Computed values

| Crystal | Space group | System | Method | Remark | Result | observed |
|---|---|---|---|---|---|---|
| ordered GaAs0.5Sb0.5 | P3m1 | - | r²SCAN+rVV10 | - | density of states within about 0.2 eV of the Fermi level 0.018 states/eV per atom | - |
| CdHfO3 | R3c | neutral Cd vacancy, 70-atom cell, from the pure elements | PBEsol | - | formation energy 5.00 eV | - |
| ordered VSn0.75Ge0.25H | P-6m2 | - | PBEsol | - | density of states within about 0.4 eV of the Fermi level 0.692 states/eV per atom; energy of mixing from VSnH and VGeH in the P-6m2 structure 23.59 meV/atom | - |
| CoNiSi4 | C2/m | neutral Co-on-Si antisite (next to 3 Co, 1 Ni and 6 Si), 36-atom cell | PBE | doubtful | net spin moment of the cell 1.743 μB; largest spin moment on one atom 1.262 μB | - |
| clinocervantite (SbO2) | - | (001)-oriented surface, 9.1 Å film | SevenNet-0 (machine-learned potential) | - | surface energy 0.90 J/m2 | - |
| bcc K | - | (111)-oriented surface, 12.2 Å film | RPBE | doubtful: the k-mesh, or the interpolation on it, may be too coarse | work function 2.00 eV | K (bcc, Im-3m): work function = 2.24 eV |
| chalcopyrite CuInSe2 | I-42d | (110)-oriented surface, 8.3 Å film | AM05 | - | ionization energy 4.94 eV | CuInSe2 (I-42d): ionisation energy = 5.65 eV (single crystal, (011) face, photoelectron spectroscopy) |
| ordered Ge1.5Si1.5N4 | R-3m | indium substituting for germanium (6-fold site), 1 in 6 | PBEsol | - | net spin moment of the cell 0.997 μB; largest spin moment on one atom 0.098 μB | - |
| In3GaSe2S2 | P3m1 | - | LDA | - | calculated widest gap near the Fermi level 0.327 eV; calculated gap between filled and empty levels 0.327 eV | - |
| 2H beta-GaSe | - | 2D sheet, 4 layers | r²SCAN+D3(BJ) | - | ionization energy 5.50 eV | GaSe (phase not stated): ionisation energy = 5.4 eV |
| InAl2SbAs2 | Imm2 | (100)-oriented surface, 6.3 Å film | PBEsol | doubtful: the gap is so narrow that the bands may be crossed or inverted | calculated smallest direct gap 0.469 eV | - |
| Hf3Sb | P6_3/mmc | - | PBE+rVV10L | - | calculated band gap 0.00 eV | - |
| beta-Ga2O3 | - | - | LDA | - | formation energy -2.14 eV/atom | formation enthalpy = -1089.1 kJ/mol (monoclinic, 298 K) |
| Ta6AlSiC4 | P-6m2 | germanium substituting for silicon, 1 in 4 | PBE | - | lattice constant a 3.123 Å; lattice constant c 18.78 Å; mean distance from the doped site to its 6 nearest neighbours 2.729 Å; change in volume per atom 0.271 % | - |
| Sn3Ge7 | Cm | - | GFN1-xTB (tight binding) | - | bulk modulus 66 GPa | - |
| TaNb2VO8 | C222 | - | SevenNet-0 (machine-learned potential) | doubtful: it relaxed to a cell whose proportions differ from the given one's by over 8% | bulk modulus 131 GPa | - |